Computed values

Q: What does HSE06+D3 give for AlAsSiSe [P3m1] (+1% uniaxial strain along [11-20])?
A: The theoretical E_g^dir is 2.318 eV, the total energy per atom referenced to zero strain is 0.846 meV per atom and the uniaxial tensile stress (negative in compression) is 1.090 GPa.

In experiments on unstrained CuAlS2 (I-42d), the band gap is 3.45 eV.
Task: estimate the r2SCANh result for CuAlS2 [No. 194] (under uniaxial strain of -1.2% in the [11-20] direction).
Answer: theoretical E_g^dir 2.604 eV

Q: What does SCAN give for SnPbSi2O8 [Cmmm]?
A: The theoretical E_g^dir is 1.383 eV.

Measurements on SrHfO3 (Pnma) find a band gap of 6.1 eV (film, spectroscopic ellipsometry).
Task: estimate the PBEsol result for cubic perovskite SrHfO3 (external pressure of 10 GPa) (remark: doubtful: two programs disagree under PBEsol).
Answer: theoretical E_g^dir 3.876 eV

Q: What does LDA give for Ca2AlNbO6 [No. 87] (same cell size and shape as Sr2AlNbO6)?
A: The theoretical E_g^dir is 3.270 eV.

Task: estimate the HSE06 result for GaAl3N3P [No. 38].
Answer: theoretical E_g^dir 0.319 eV, harmonic mean of the directional hole effective masses 0.328 m0, Voigt–Reuss–Hill shear modulus 90.82 GPa, VRH-averaged elastic modulus E 228.7 GPa, Poisson's ratio (Voigt–Reuss–Hill average) 0.259 and theoretical Vickers hardness (H_v, empirical model) 13.71 GPa

Q: What does HSE06 give for ordered Sn0.5Ge0.5O2 [No. 119] (external pressure of 15 GPa)?
A: The theoretical E_g^dir is 4.670 eV.

Q: What does HSE06 give for HfPbO4 [No. 65]?
A: The theoretical E_g^dir is 2.466 eV.